Computed values

When the cesium rubidium fluoride Cs$_5$RbF$_6$ in P-3m1 is calculated with SevenNet-0 (machine-learned potential), the average volume per atom is 27.7 Å3/atom.

When a two-dimensional crystal of titanium tin sulfide Ti$_3$SnS$_8$ is calculated with SevenNet-l3i5 (machine-learned potential), the average two-dimensional elastic modulus E$_{2D}$ is 58.52 N/m.

When a sheet of GaCl3 is calculated with PW91, the VBM depth below vacuum is 7.78 eV.

We ran r²SCAN on TiGeO$_4$ in P-42$_1$m (ε$_{biax}$ = -0.75% in the (001) plane) and found that its average volume per atom is 9.8 Å3/atom.

We ran CHGNet 0.3.0 (machine-learned potential) on marcasite-type RuP$_2$ in Pnnm (ε$_{biax}$ = -3% in the (100) plane) and found that its E(ε) − E(0) is 8.038 meV/atom and its ⟨σ$_∥$⟩ (tension positive) is -2.352 GPa.

We ran MACE-MPA-0 (machine-learned potential) on the lead hafnium zirconium oxide Pb$_3$HfZr$_2$O$_9$ in Cmmm and found that its average volume per atom is 14.8 Å3/atom.

We ran r²SCAN on BaPbZr2O6 in Amm2 (at 6 GPa) (remark: doubtful) and found that its shortest Pb–neighbor distance in the first coordination shell is 2.373 Å and its maximum distance from Pb to its first-shell neighbors is 2.373 Å.

When the chromium cobalt oxide CrCoO$_3$ in R3c is calculated with vdW-DF-cx (remark: not the ground state), the max. atomic spin moment m$_s$ is 2.450 Bohr magnetons.

We ran MACE-MPA-0 (machine-learned potential) on LuNbO2 in R-3m and found that its lowest zone-center optical phonon frequency (negative if imaginary) is 122.3 cm-1.

Experiment gives Mo (Im-3m) a volume of 15.59 Å³/atom (diffraction). We ran PET-OMAD-S (machine-learned potential) on Mo in P6$_3$/mmc and found that its average volume per atom is 15.6 Å3/atom.

We ran PBEsol on the cadmium zinc telluride Cd$_2$ZnTe$_3$ in I-4m2 (P = 2 GPa) and found that its lattice parameter along the a axis is 4.425 Å, its unit cell dimension c is 18.86 Å, its density ρ is 6.054 g/cc, its average nearest-neighbor distance is 2.691 Å, its shortest Te–neighbor distance in the first coordination shell is 2.621 Å and its maximum distance from Te to its first-shell neighbors is 2.765 Å.

We ran r²SCAN on SrNi2B2O7 in C2 and found that its max. atomic spin moment m$_s$ is 1.860 Bohr magnetons.

In experiments on Fe0.5Pd0.5 (alloy, Fm-3m) at ambient pressure, the saturation moment per atom is 1.604 μB. When the Pd-Fe compound PdFe in Pm-3m (P = 7.5 GPa) is calculated with PBE, the total magnetic moment per atom is 1.69 μB/atom.

We ran r²SCAN on the lanthanum strontium niobium oxide LaSr$_2$NbO$_6$ in P4/mmm and found that its average volume per atom is 16.1 Å3/atom.

We ran SevenNet-0+D3(BJ) (machine-learned potential) on the gallium aluminum phosphide GaAl$_2$P$_3$ in P3m1 and found that its lowest zone-center optical phonon frequency (negative if imaginary) is 73.18 cm-1.

We ran PBE on a two-dimensional crystal of tungsten telluride WTe$_2$ and found that its VBM depth below vacuum is 4.70 eV.

When the yttrium lutetium oxide YLuO$_3$ in P6$_3$/mmc ([0001] axis strained uniaxially by -3.6%) is calculated with MACE-MPA-0 (machine-learned potential), the average volume per atom is 14.5 Å3/atom.

When the hafnium tungsten silicide Hf$_4$WSi$_5$ in R-3m is calculated with MACE-MPA-0 (machine-learned potential), the elastic tensor component C$_{44}$ is 98.02 GPa, the ν$_{VRH}$ is 0.328, the polycrystalline longitudinal elastic wave velocity v$_l$ is 4.354 km s⁻¹, the aggregate shear-wave velocity V$_S$ is 2.202 km s⁻¹ and the Debye temperature (elastic) is 279.1 K.

We ran PBE+D4 on the magnesium indium aluminum oxide MgInAlO$_4$ in R3m and found that its conduction-band effective mass is 0.31 mₑ.

When MgLu2Al in Fm-3m is calculated with r²SCAN (remark: without LO-TO splitting), the highest Γ-point phonon frequency is 246 cm-1.

When S in R-3m is calculated with r2SCAN+rVV10, the density of electronic states g(E) within roughly 0.2 eV on either side of the Fermi level is 0.424 states/eV per atom, the average Fermi velocity is 15.49 10⁵ m/s and the relative total energy (Pm-3m phase taken as zero) is -2.68 meV/atom.

In the lab, TiN (Fm-3m) shows a shear modulus of 192 GPa (cubic), a Young's modulus of 450 GPa (298 K), a C11 of 631 GPa (cubic) and a C12 of 165 GPa (cubic). When rocksalt TiN is calculated with PBEsol, the density of electronic states g(E) within roughly 0.2 eV on either side of the Fermi level is 0.401 states/eV per atom, the average Fermi velocity is 7.327 10⁵ m/s, the modulus of rigidity (Hill average) is 199.4 GPa, the Hill Young's modulus E$_H$ is 489.9 GPa, the elastic tensor component C$_{11}$ is 640.1 GPa and the elastic tensor component C$_{12}$ is 131.1 GPa.

When SnGe$_3$Si$_2$N$_8$ in Pm (under biaxial strain of +3% in the (001) plane, other dimensions fixed) is calculated with PBEsol, the conduction-band effective mass is 0.26 mₑ.

We ran PBE+D3(BJ) on V$_2$S$_2$SeTe in P3m1 and found that its formation enthalpy is -0.72 eV atom⁻¹.

We ran PBEsol+D3(BJ) on a two-dimensional crystal of thallium gallium telluride TlGaTe$_2$ (remark: doubtful) and found that its VBM depth below vacuum is 4.21 eV.

We ran SevenNet-0 (machine-learned potential) on the iron tin silicide Fe$_4$SnSi$_3$ in R3 and found that its modulus of rigidity (Hill average) is 45.62 GPa, its Hill Young's modulus E$_H$ is 124.3 GPa, its elastic tensor component C$_{11}$ is 205.7 GPa, its elastic tensor component C$_{12}$ is 112.7 GPa, its elastic tensor component C$_{13}$ is 124.0 GPa and its elastic tensor component C$_{33}$ is 232.7 GPa.

We ran r2SCAN+rVV10 on the bismuth niobium carbide BiNbC$_2$ in R3m (remark: doubtful) and found that its harmonic mean of the directional hole effective masses is 0.504 mₑ.

When a two-dimensional crystal of lead oxide PbO (uniaxially strained by +0.5% along a shortest lattice vector) is calculated with PBE0@PBE, the computed E$_{gap}$ is 4.48 eV.

When monoclinic C2 Mn1 Nb4 S4 in No. 10 (+3% uniaxial strain along [100], other dimensions held) is calculated with PBEsol, the total magnetic moment per atom is 0.18 μB/atom.

We ran PBE0 on the lead cadmium sulfide PbCdS$_2$ in P3m1 (P = 3 GPa) and found that its computed E$_{gap}$ is 2.28 eV.

We ran MACE-MPA-0 (machine-learned potential) on the cobalt iridium silicide CoIrSi$_4$ in P4/mmm and found that its modulus of rigidity (Hill average) is 37.18 GPa, its Hill Young's modulus E$_H$ is 103.7 GPa, its elastic tensor component C$_{11}$ is 229.2 GPa, its elastic tensor component C$_{12}$ is 102.2 GPa, its elastic tensor component C$_{13}$ is 153.2 GPa and its elastic tensor component C$_{33}$ is 217.6 GPa.

When the rubidium gadolinium cadmium selenide RbGdCdSe$_3$ in Cmcm is calculated with PBE+U, the lattice parameter along the a axis is 4.324 Å, the lattice constant b is 15.69 Å and the unit cell dimension c is 11.29 Å.